Simulation summary

Q: What does HSE06+D3 give for Te2Se (R3m) (at 1.5 GPa)?
A: The volume is 28.9 Å³ per atom.

Experimentally, CuGeO3 (Pmma) has a volume of 11.98 Å³/atom (diffraction).
Task: estimate the DFT (PBEsol) result for CuGeO$_{3}$ (P2$_{1}$/c).
Answer: volume 10.3 Å³ per atom